First-principles data

Within LDA, hexagonal S$_{2}$W (No. 194) (uniaxial strain ∥ [11$\bar{2}$0]: +2%) is found to have an average volume per atom of 17.3 A^3/atom. In the lab, unstrained S2W (P63/mmc) shows a volume of 17.68 Å³/atom (diffraction).

Within PET-OMat-S (machine-learned potential), hexagonal FeGeRh (No. 189) is found to have an average volume per atom of 14.2 A^3/atom.

clinoenstatite (MgO$_{3}$Si) (No. 14) was studied in PET-OMAD-S (machine-learned potential), where its average volume per atom equals 10.5 A^3/atom. Measurements on it find a volume of 10.39 Å³/atom (diffraction).

Within LDA, trigonal CsF$_{6}$RbSn (No. 156) is found to have an average volume per atom of 16.6 A^3/atom.

Within PBE, monoclinic LaLuRb$_{2}$S$_{4}$ (No. 12) is found to have an average volume per atom of 28.8 A^3/atom.

orthorhombic Ag$_{2}$GePbTe$_{4}$ (No. 40) (-0.8% isotropic strain within the (001) plane) was studied in AM05, where its average volume per atom equals 30.5 A^3/atom.

Within r²SCAN, rock-salt SnTe (No. 225) is found to have an average volume per atom of 32.3 A^3/atom. Experiment gives it a volume of 31.55 Å³/atom (diffraction).

RhCo (R-3m) (-1% uniaxial strain along [11-20]) was studied in PBE, where its average volume per atom equals 12.8 A^3/atom.

Y2ScInN4 (I4/mmm) (-1% biaxial strain in the (110) plane) was studied in PET-OMAD-S+D3(BJ) (machine-learned potential), where its average volume per atom equals 12.7 A^3/atom.

Within PBEsol, orthorhombic Ag$_{2}$AlInSe$_{4}$ (No. 40) is found to have an average volume per atom of 25.8 A^3/atom.

trigonal AlBGa$_{4}$N$_{6}$ (No. 156) was studied in MACE-MPA-0 (machine-learned potential), where its average volume per atom equals 10.5 A^3/atom.

Within PET-OMAD-S (machine-learned potential), cubic Si$_{7}$Sn (No. 215) (+0.5% isotropic strain within the (001) plane) is found to have an average volume per atom of 21.7 A^3/atom.

hexagonal CuFeP (No. 189) was studied in SevenNet-l3i5 (machine-learned potential), where its average volume per atom equals 11.9 A^3/atom.

Within PET-OMat-S (machine-learned potential), MgZnPI (P3m1) (+0.8% biaxial strain in the (0001) plane) is found to have an average volume per atom of 29.7 A^3/atom.

cubic CNb$_{2}$ (No. 227) was studied in PBE, where its average volume per atom equals 14.2 A^3/atom.

Within MEAM (force field), bcc Fe (Im-3m) is found to have an average volume per atom of 11.7 A^3/atom. Measurements on it find a volume of 11.73 Å³/atom (diffraction).